Computed values

With r2SCAN, we obtain for BaAgAlH<sub>6</sub> (F-43m, cubic) a mean density of states in a window of roughly ±0.2 eV centred on E<sub>F</sub> of 0.031 states/eV per atom.
With mBEEF, we obtain for Ta<sub>3</sub>Nb<sub>3</sub>PdPt (R3, rhombohedral) a mean density of states in a window of roughly ±0.4 eV centred on E<sub>F</sub> of 0.994 states/eV per atom.
With PBEsol, we obtain for ordered Si<sub>0.5</sub>Ge<sub>0.5</sub> (001) (P4<sub>1</sub>22, tetragonal) (12.5 Å film with H-terminated surfaces) a nucleus-to-nucleus film thickness excluding hydrogen atoms of 11.09 Å and a shortest distance between non-H atoms of 2.330 Å.
Calculations on Zr<sub>2</sub>Co<sub>2</sub>Li (Immm, orthorhombic) with LDA yield a mean density of states in a window of roughly ±0.4 eV centred on E<sub>F</sub> of 0.821 states/eV per atom.
Calculations on Sn<sub>Si</sub> in orthorhombic inverse perovskite Sr<sub>3</sub>SiO (site fraction 1/8) with CAM-B3LYP yield a calculated maximum bandgap in the neighbourhood of the Fermi energy of 3.446 eV and a calculated E<sub>LUMO</sub> − E<sub>HOMO</sub> of 3.446 eV. When undoped Sr3SiO (Pnma) is measured, the band gap is 0.84 eV (powder, diffuse reflectance).
Calculations on Ba<sub>2</sub>As (100) (I4/mmm, tetragonal) (d<sub>slab</sub> = 12.3 Å) with HSEsol yield a work function Φ of 2.23 eV.
Calculations on a (100) film of YIr2P2 (about 8 Å thick (on the ordered crystal's own axes)) with HSE06 yield a calculated band gap E<sub>g</sub> of 0.00 eV.
Calculations on Sc<sub>3</sub>NiZn<sub>2</sub> (101) (P4/mmm, tetragonal) (d<sub>slab</sub> = 12.3 Å) with PBEsol yield a work function Φ of 3.27 eV.